Calculated properties

Calculations on CaNi2P2 (I4/mmm) with DFT-PBE yield a mean density of states in a window of roughly ±0.2 eV centred on E$_{F}$ of 0.430 states/eV per atom.
Calculations on tetragonal Mo$_{2}$RuCu (P4mm) with DFT (LDA) yield a mean density of states in a window of roughly ±0.2 eV centred on E$_{F}$ of 1.040 states/eV per atom and a ⟨v$_{F}$⟩ of 2.539 10⁵ m/s.
Calculations on rock-salt ScS (uniaxial [001] strain of +0.8%) with DFT-PBEsol yield a mean density of states in a window of roughly ±0.2 eV centred on E$_{F}$ of 0.510 states/eV per atom, a ⟨v$_{F}$⟩ of 7.442 10⁵ m/s, a directionally averaged bare plasma frequency of 6.797 eV, an ab-plane unscreened plasma frequency of 6.823 eV, a ħω_p,c of 6.745 eV and an orientation-averaged ρλ product of 8.386 10⁻¹⁶ Ω m².
Calculations on B1 SiC with DFT-PBEsol yield a mean density of states in a window of roughly ±0.2 eV centred on E$_{F}$ of 0.137 states/eV per atom and an energy per atom referenced to form 1 in space group P63mc of 657.1 meV/atom.
Calculations on tetragonal ZrTaB$_{2}$ (P4/mmm) (constrained to the ZrTaC$_{2}$ lattice) with PW91 yield a mean density of states in a window of roughly ±0.2 eV centred on E$_{F}$ of 0.293 states/eV per atom and a ⟨v$_{F}$⟩ of 8.091 10⁵ m/s.
Calculations on hexagonal MoWN$_{2}$ (P$\bar{6}$m2) with WC yield a mean density of states in a window of roughly ±0.2 eV centred on E$_{F}$ of 0.515 states/eV per atom and a ⟨v$_{F}$⟩ of 6.368 10⁵ m/s.
With WC, we obtain for rhombohedral Sb (R-3m) (+2% biaxial strain in the (10-10) plane) (remark: doubtful) a mean density of states in a window of roughly ±0.2 eV centred on E$_{F}$ of 0.089 states/eV per atom.
Calculations on potarite (PdHg) (P4/mmm) with DFT (LDA) yield a mean density of states in a window of roughly ±0.2 eV centred on E$_{F}$ of 0.270 states/eV per atom and a ⟨v$_{F}$⟩ of 10.03 10⁵ m/s.
With DFT (LDA), we obtain for B2 NiAl a mean density of states in a window of roughly ±0.2 eV centred on E$_{F}$ of 0.395 states/eV per atom, a ⟨v$_{F}$⟩ of 7.273 10⁵ m/s, a Hill shear modulus of 82.35 GPa, a modulus of elasticity (Hill average) of 215.4 GPa, a C11 of 239.4 GPa and a C12 of 160.6 GPa. In experiments on it, the shear modulus is 76 GPa, the Young's modulus is 188 GPa, the C11 is 204.6 GPa (single crystal) and the C12 is 143.2 GPa (B2).
Calculations on hexagonal TiWCo$_{6}$ (P$\bar{6}$m2) with DFT-PBEsol yield a mean density of states in a window of roughly ±0.2 eV centred on E$_{F}$ of 0.926 states/eV per atom, a Hill shear modulus of 144.6 GPa, a modulus of elasticity (Hill average) of 369.7 GPa, a C11 of 479.5 GPa, a C12 of 193.4 GPa and a C13 of 153.1 GPa.
Calculations on cubic MgPdSb (F$\bar{4}$3m) (constrained to the MgNiSb lattice) with revTPSS yield a mean density of states in a window of roughly ±0.2 eV centred on E$_{F}$ of 0.350 states/eV per atom and a ⟨v$_{F}$⟩ of 9.221 10⁵ m/s.
Calculations on Ga2Ge (I4/mcm) with DFT-PBEsol yield a mean density of states in a window of roughly ±0.2 eV centred on E$_{F}$ of 0.391 states/eV per atom, a directionally averaged bare plasma frequency of 8.574 eV, an ab-plane unscreened plasma frequency of 7.979 eV, a ħω_p,c of 9.654 eV, an orientation-averaged ρλ product of 8.046 10⁻¹⁶ Ω m² and an in-plane ρ$_{0}$ × λ (⊥ c) of 9.014 10⁻¹⁶ Ω m².
Calculations on hexagonal CaZn$_{5}$ (P6/mmm) with DFT-PBEsol yield a mean density of states in a window of roughly ±0.2 eV centred on E$_{F}$ of 0.333 states/eV per atom, a directionally averaged bare plasma frequency of 6.193 eV, an ab-plane unscreened plasma frequency of 5.926 eV, a ħω_p,c of 6.694 eV, an orientation-averaged ρλ product of 11.87 10⁻¹⁶ Ω m² and an in-plane ρ$_{0}$ × λ (⊥ c) of 12.26 10⁻¹⁶ Ω m².
With DFT-PBE, we obtain for trigonal SrZn$_{2}$Sb$_{2}$ (P$\bar{3}$m1) (+4.5% (0001) biaxial strain, out-of-plane dimension fixed) (remark: doubtful) a mean density of states in a window of roughly ±0.2 eV centred on E$_{F}$ of 0.078 states/eV per atom.
Calculations on VZn3 (Pm-3m) (at 4 GPa) with DFT (LDA) yield a mean density of states in a window of roughly ±0.2 eV centred on E$_{F}$ of 0.437 states/eV per atom and a ⟨v$_{F}$⟩ of 3.933 10⁵ m/s.
Calculations on AlB2-type ScB$_{2}$ (P6/mmm) with optB88-vdW yield a mean density of states in a window of roughly ±0.2 eV centred on E$_{F}$ of 0.303 states/eV per atom and a ⟨v$_{F}$⟩ of 5.863 10⁵ m/s.